DFT results

As measured, As (R-3m) at ambient pressure has a volume of 21.33 Å³/atom (78 K, diffraction). rhombohedral As (pressure: 2 GPa, input structure: C2/m) was studied in optB88-vdW, where its volume equals 23 Å³/atom.
Within DFT-PBEsol, Sn$_{7}$S$_{2}$Se$_{5}$ [C2/m] (lattice fixed to that of Ge$_{7}$S$_{2}$Se$_{5}$) is found to have a mean distance to the nearest neighbour of 2.718 Å and a mean distance from the Sn site to its 6 nearest neighbours of 2.750 Å.
L12 PtCu$_{3}$ was studied in DFT-PBE, where its lowest optical phonon at the zone centre (negative if imaginary) equals 134.8 cm⁻¹.
Within rev-vdW-DF2, HgGeS$_{2}$ [P-6m2] (lattice fixed to that of HgSnS$_{2}$) is found to have a mean distance to the nearest neighbour of 2.526 Å and a mean distance from the Ge site to its 3 nearest neighbours of 2.591 Å.
Within DFT-PBEsol, tetragonal PbTiO$_{3}$ is found to have a hole mass (harmonic mean over directions) of 0.478 m_e.
MgCoO$_{2}$ [P3m1] was studied in CHGNet 0.3.0 (machine-learned potential) (remark: not the ground state), where its volume equals 12 Å³/atom.
Within HSE06@PBE, H$_{3}$TeCCl$_{3}$ [P2$_{1}$/c] (+2% [010] uniaxial strain) is found to have a calculated smallest direct gap of 4.103 eV.
Within AM05, a sheet of HfSnS2Se2 is found to have a work function of 5.8 eV.